Calculated properties

r²SCAN+D4 run on InGaS2 [R3m] (remark: doubtful: it includes the strain energy of another functional's geometry) finished: ΔE_f = -0.74 eV atom⁻¹
DFT (LDA) run on tetragonal Ni5Zn4Ga [P4/m] (remark: doubtful: it includes the strain energy of another functional's geometry) finished: ΔE_f = -0.31 eV atom⁻¹
r²SCAN+D3(BJ) run on trigonal ordered GaTe0.25Se0.75 [P3m1] finished: ΔE_f = -0.59 eV atom⁻¹
PET-OMat-S (machine-learned potential) run on orthorhombic BaSi [Cmcm] finished: ΔE_f = -0.43 eV atom⁻¹; vs experiment: formation enthalpy -100.2 kJ/mol (powder, Knudsen effusion vapour pressures)